{"formula": "trigonal GeBi4Te7", "sg": "P-3m1", "case": "+3.6% strain applied along the [11-20] axis", "xc": "rev-vdW-DF2", "V/N [Å3/atom]": 34}
{"formula": "rocksalt silver(I) chloride", "case": "NaCl-type starting structure", "measured": "volume = 21.33 Å³/atom (diffraction)", "xc": "PBEsol", "V/N [Å3/atom]": 20}
{"formula": "beta-gallia", "sg": "C2/m", "case": "+2% strain applied along the [010] axis", "measured": "unstrained Ga2O3 (C2/m): volume = 10.44 Å³/atom (273 K, diffraction)", "xc": "GFN1-xTB (tight binding)", "V/N [Å3/atom]": 11}
{"formula": "Mo5Ag2", "sg": "Fmmm", "case": "-0.75% biaxial strain in the (001) plane", "xc": "PET-OMat-S (machine-learned potential)", "V/N [Å3/atom]": 16}